Simulation summary

At the LAK level, Mo (Im-3m) (at 3 GPa) shows a N(E) within ~0.2 eV of E_F of 0.533 states/eV per atom, an avg. Fermi velocity v_F of 8.194 10⁵ m/s, a direction-averaged Drude plasma frequency of 8.195 eV and a mean ρ_0 × λ over crystal directions of 6.788 10⁻¹⁶ Ω m². As measured, Mo (Im-3m) has a product of resistivity and mean free path of 6.2 10⁻¹⁶ Ω m² (film, 295 K, by Fuchs' model, Fuchs-Sondheimer fit of resistivity against thickness). As measured, Mo (Im-3m) at ambient pressure has a plasma energy of 5.78 eV (from infrared Drude fit, optical).

According to r²SCAN, L12 Pd3Au (+2% biaxial strain in the (110) plane) (remark: without LO-TO splitting) has an ω_max(Γ) of 195 cm^-1.

According to GGA-PBE, monoclinic PbGe3Si2N8 (Pm) has a CBM effective mass of 0.33 m_0.

At the rev-vdW-DF2 level, trigonal CdH2O2 (P-3m1) (+3% uniaxial strain along [11-20]) shows an atomic volume of 10.1 Å³/atom. In the lab, unstrained CdH2O2 (Cm) shows a volume of 9.85 Å³/atom (diffraction).